DFT results

Q: What does PET-OMat-S (machine-learned potential) give for tetragonal titanium antimonide Ti<sub>2</sub>Sb (001) [I4/mmm, tetragonal] (slab thickness = 7.4 Å)?
A: The surface energy is 0.81 J/m2.

Task: estimate the DFT (PBE) result for rock salt magnesia.
Answer: shear modulus (Hill average) 120.0 GPa, Young's modulus (Hill average) 285.2 GPa, elastic constant C11 275.3 GPa, elastic constant C12 91.17 GPa, elastic constant C44 143.3 GPa and highest zone-centre vibration of the computed cell 533.2 cm⁻¹
As measured, it has a shear modulus of 130.2 GPa (experimental value quoted from Sinogeikin and Bass), a Young's modulus of 310 GPa (ceramic, typical value), a C11 of 286 GPa (single crystal, 298 K, adiabatic), a C12 of 91 GPa (rock-salt) and a C44 of 148 GPa (single crystal, 298 K, adiabatic).

Q: What does PBE+D3(BJ) give for a free-standing 2D crystal of rhombohedral InBiPCl [R3m, rhombohedral] (1L)?
A: The cleavage energy is 0.56 J/m2.

Task: estimate the r²SCAN+D3(BJ) result for the neutral Au vacancy (V<sub>Au</sub>) in trigonal cesium gold sulfide Cs<sub>4</sub>Au<sub>6</sub>S<sub>5</sub> [P31m, trigonal] (30-atom supercell, elemental reference states) (remark: doubtful: it includes the strain energy of another functional's geometry).
Answer: formation energy 1.26 eV

Task: estimate the DFT (PBEsol) result for HfZrGe2O8 [I-4].
Answer: energy of mixing from HfGeO4 and ZrGeO4 in the I41/a structure 0.358 meV/atom

Q: What does HSE06 hybrid DFT give for N at the O position (N<sub>O</sub>) in cubic zinc(II) oxide [F-43m, cubic] (dopant: N, 3.7%) (remark: doubtful: the cells may be in different spin or electronic states, so their differences needn't come from the stated change)?
A: The calculated widest gap near the Fermi level is 1.117 eV, the calculated gap between filled and empty levels is 0.762 eV and the largest spin moment on one atom is 0.427 μB.
As measured, undoped ZnO (zinc blende, F-43m) has a band gap of 3.27 eV.

Q: What does DFT (PBE) give for the neutral Se vacancy (V<sub>Se</sub>) (5-fold site) in cubic nickel manganese selenide Ni<sub>6</sub>MnSe<sub>8</sub> [Fm-3m, cubic] (30-atom supercell) (remark: doubtful)?
A: The net spin moment of the cell is 4.617 μB.

Task: estimate the MS2 result for a (010) slab of SiCO<sub>4</sub> (around 8 Å in thickness, indices relative to the ordered structure's axes).
Answer: electron affinity 2.56 eV

Task: estimate the DFT-LDA result for NaTl-type NaIn (001) (slab thickness = 5.6 Å).
Answer: density of states within about 0.2 eV of the Fermi level 0.638 states/eV per atom

Q: What does DFT (PBE) give for orthorhombic scandium titanium nitride ScTiN<sub>2</sub> (010) [Pmmn, orthorhombic] (slab thickness = 6.6 Å)?
A: The work function is 2.73 eV.

Task: estimate the DFT (PBE) result for a free-standing 2D crystal of InSb<sub>3</sub>Se<sub>2</sub>STe<sub>3</sub>.
Answer: mean distance to the nearest neighbour 2.828 Å, height between the outermost atoms 7.048 Å, lattice constant a 4.163 Å, lattice constant b 7.252 Å, mean distance from Se to its 3 nearest neighbours 2.799 Å and mean distance from S to its 3 nearest neighbours 2.850 Å

Task: estimate the PBE+D3(BJ) result for a neutral Se-on-Te antisite defect (Se<sub>Te</sub>) (site 2 of 2) in trigonal In<sub>5</sub>GaTe<sub>2</sub>Se<sub>4</sub> [P3m1, trigonal] (36-atom supercell).
Answer: mean outward shift of the defect site's first shell of neighbours -0.086 Å and largest shift of a host atom 0.086 Å

Task: estimate the DFT (PBEsol) result for trigonal Cd<sub>2</sub>Be<sub>2</sub>S<sub>3</sub>Te (11-20) [P3m1, trigonal] (slab thickness = 7.8 Å).
Answer: electron affinity 3.75 eV

Q: What does DFT (PBEsol) give for orthorhombic vanadium tungsten silicide VWSi<sub>4</sub> (010) [Cmmm, orthorhombic] (slab thickness = 7.8 Å)?
A: The work function is 4.34 eV.

Task: estimate the revTPSS result for WMoTeSSe2 [Pm] (remark: doubtful).
Answer: mean electron effective mass 0.56 m_e

Q: What does MACE-MPA-0 (machine-learned potential) give for a neutral Os vacancy in EuOs4Sb12 [Im-3] (34-atom cell, from the pure elements)?
A: The formation energy is 1.15 eV.

Q: What does DFT-LDA give for tetragonal intermetallic CuBi<sub>2</sub> (101) [I4/mcm, tetragonal] (slab thickness = 11.0 Å) (remark: doubtful)?
A: The density of states within about 0.2 eV of the Fermi level is 0.466 states/eV per atom.

Q: What does DFT (PBEsol) give for the (100) surface of MgGaN [P4/nmm] (7.9 Å film)?
A: The density of states within about 0.2 eV of the Fermi level is 0.189 states/eV per atom.

Q: What does SCAN give for a neutral Sn-on-Si antisite defect (Sn<sub>Si</sub>) in tetragonal SnSiO<sub>4</sub> [P-42<sub>1</sub>m, tetragonal] (24-atom supercell, elemental reference states) (remark: doubtful: it includes the strain energy of another functional's geometry)?
A: The formation energy is 3.33 eV.

Q: What does DFT (PBEsol) give for trigonal indium aluminum phosphide In<sub>2</sub>AlP<sub>3</sub> [P3m1, trigonal]?
A: The calculated widest gap near the Fermi level is 0.947 eV and the calculated gap between filled and empty levels is 0.947 eV.

Q: What does DFT-LDA give for a (100) slab of intermetallic Al<sub>2</sub>Cu (roughly 13 Å in thickness, outermost Cu sites occupied by Ru)?
A: The net magnetic moment is 0.00 μB/atom.

Q: What does PBE+D3(BJ) give for a sheet of SnGeBi2Sb2Se8?
A: The density of states within about 0.4 eV of the Fermi level is 0.143 states/eV per atom.

Task: estimate the PET-OMat-S (machine-learned potential) result for Hf2Nb4C5 [C2].
Answer: formation energy -0.74 eV/atom

Q: What does DFT (PBE) give for the (311) surface of alpha-Sn [Fd-3m] (12.0 Å film, hydrogen-capped)?
A: The surface energy relative to the bulk and H2 molecules is 0.587 J/m².

Q: What does DFT (PBE) give for L10 CuPd?
A: The volume is 13.7 Å³/atom.
Experimentally, CuPd (Pm-3m) has a volume of 13.34 Å³/atom (diffraction).

Q: What does rVV10 give for monoclinic SnGeSeTe [Pm, monoclinic]?
A: The bulk modulus is 26 GPa.

Task: estimate the PBEsol+D3(BJ) result for trigonal indium aluminum gallium nitride In<sub>3</sub>Al<sub>2</sub>GaN<sub>6</sub> [P31m, trigonal] (remark: doubtful: it includes the strain energy of another functional's geometry).
Answer: formation energy -0.54 eV/atom

Q: What does DFT-LDA give for trigonal ZrPCl [P3m1, trigonal]?
A: The calculated band gap is 1.67 eV.

Q: What does r²SCAN+rVV10 give for the neutral Br vacancy (V<sub>Br</sub>) in cubic cesium silver yttrium bromide Cs<sub>2</sub>AgYBr<sub>6</sub> [Fm-3m, cubic] (30-atom supercell, elemental reference states) (remark: doubtful: it includes the strain energy of another functional's geometry)?
A: The formation energy is 3.84 eV.

Task: estimate the DFT (PBEsol) result for rhombohedral Ga<sub>3</sub>AlP<sub>2</sub>As<sub>2</sub> (11-20) [R3m, rhombohedral] (slab thickness = 9.8 Å).
Answer: surface energy 0.79 J/m2

Q: What does DFT (PBEsol) give for a neutral N vacancy (site 5 of 6) in In5AlN6 [P3m1] (36-atom cell)?
A: The mean outward shift of the defect site's first shell of neighbours is -0.086 Å and the largest shift of a host atom is 0.096 Å.

Task: estimate the DFT-LDA result for the neutral Te vacancy (V<sub>Te</sub>) (site 3 of 7) in trigonal Mo<sub>4</sub>STe<sub>7</sub> [P3m1, trigonal] (36-atom supercell, elemental reference states) (remark: doubtful: it includes the strain energy of another functional's geometry).
Answer: formation energy 3.02 eV